Calculated properties

formula; space group; system; functional; remark; result; measured
YScInN₃(0 1 0) surface; Pmmn, #59; 4.7 Å thick layer; r2SCAN; -; surface energy 1.00 J/m2; -
MgZnPb₆S₆Se₂; Imm2, #44; -; HSE06; -; E_form -0.62 eV atom⁻¹; -
disodium oxide; P4₂/mnm, #136; -; optB88-vdW; -; V/N 16.9 Å3/atom; Na2O (Fm-3m): volume 14.25 Å³/atom (diffraction)
BaIrNiAs₂(1 0 0) surface; I-4m2, #119; 8.0 Å thick layer; MACE-MPA-0 (machine-learned potential); -; surface energy 0.60 J/m2; -
CaFeCoC₂(1 0 0) surface; I-4m2, #119; 8.5 Å thick layer; r2SCAN; -; electron work function 4.19 eV; -
Sr2Ti2Sb2OF2; I4/mmm; S substituting for Sb, 1 in 8; PBEsol; -; D(E) averaged from about 0.4 eV below to about 0.4 eV above EF 0.352 states/eV per atom; -
Rb₂CdSe₂O₆; R-3m, #166; Sb at the Se position (Sb_{Se}), site fraction 1/6; PBEsol; -; "total spin magnetic moment of the cell 1 μ_B; maximum site-projected spin moment 0.176 μ_B"; -
zirconium diiodide; -; Br at the I position (Br_{I}) (site 1 of 2) in a sheet, site fraction 1/24; HSE06; -; substitution energy E_sub -0.51 eV; -
Be₃Nb; R-3m, #166; vanadium at the Nb position (16-fold site), site fraction 1/12; r2SCAN; -; D(E) averaged from about 0.4 eV below to about 0.4 eV above EF 0.291 states/eV per atom; -
SrMg₆Zn₄; P-6m2, #187; -; r2SCAN; -; D(E) averaged from about 0.4 eV below to about 0.4 eV above EF 0.353 states/eV per atom; -
CaPd₄Au₈; C2/m, #12; neutral Ca on the Pd site (Ca_{Pd}), 26-atom simulation cell, with respect to the elemental phases; BLYP; doubtful: it includes the strain energy of another functional's geometry; E_f -0.42 eV; -
strontium aluminum niobate; Fm-3m, #225; Fe at the Al position (Fe_{Al}), site fraction 1/4; r²SCANh; -; "theoretical widest gap in the density of states around EF 2.486 eV; theoretical energy gap between occupied and unoccupied states 2.486 eV; total spin magnetic moment of the cell 5 μ_B; maximum site-projected spin moment 4.123 μ_B"; -
Ca3Cu; P4/mmm; Zr substituting for Ca (12-fold site), 1 in 24; r2SCAN; -; "cell parameter a 3.620 Å; c-axis length 9.451 Å; average distance from the impurity site to the 12 nearest atoms 3.737 Å; relative change in volume per atom -2.764 %"; -
MgAgCuIn; F-43m; (110) surface, 6.9 Å film; PBEsol; doubtful; D(E) averaged from about 0.2 eV below to about 0.2 eV above EF 0.334 states/eV per atom; -
Ni3C; R-3c; Br substituting for C, 1 in 8; LDA; -; D(E) averaged from about 0.4 eV below to about 0.4 eV above EF 0.657 states/eV per atom; -
β-InSe; P63/mmc; Ru substituting for In, 1 in 16; HSE06+D3(BJ); -; "theoretical widest gap in the density of states around EF 0.342 eV; theoretical energy gap between occupied and unoccupied states 0.000 eV"; InSe (P63/mmc): band gap 1.34 eV (as the energy of the lowest free exciton, at 17 K, by optical absorption, on a single crystal)
Zr2PtPdCu2In2; P-4m2; Fe substituting for Cu (site 1 of 2), 1 in 8; r2SCAN; -; substitution energy E_sub 0.59 eV; -
Sr₃Ni₄Sb₄; I-42m, #121; La at the Sr position (La_{Sr}), site fraction 1/9; MS0; -; D(E) averaged from about 0.4 eV below to about 0.4 eV above EF 0.592 states/eV per atom; -
La₆AlTe₂(10-10) surface; P-62m, #189; 7.5 Å thick layer; HISS; -; D(E) averaged from about 0.2 eV below to about 0.2 eV above EF 1.137 states/eV per atom; -
Sn₂GeSi₃N₈; C2/m, #12; Pb at the Ge position (Pb_{Ge}), site fraction 1/4; r2SCAN; -; "cell parameter a 10.15 Å; cell parameter along the b axis 5.902 Å; c-axis length 5.885 Å; average distance from the impurity site to the 6 nearest atoms 2.224 Å; relative change in volume per atom 1.900 %"; -
perovskite strontium hafnium sulfide(1 0 0) surface; -; 10.6 Å thick layer; HSE06; -; IP 6.67 eV; -
Ni4Cu3Zn; I4/mmm; Ga substituting for Zn, 1 in 4; PBEsol; -; D(E) averaged from about 0.4 eV below to about 0.4 eV above EF 1.115 states/eV per atom; -
MgRh₂; Fd-3m, #227; Pb at the Mg position (Pb_{Mg}), doped with 25% lead; SG4; -; D(E) averaged from about 0.4 eV below to about 0.4 eV above EF 0.923 states/eV per atom; -
Ta₄Ir₄Al₇Pb; I4/mmm, #139; intermediate pair configuration; r²SCAN+SOC; -; D(E) averaged from about 0.4 eV below to about 0.4 eV above EF 0.324 states/eV per atom; -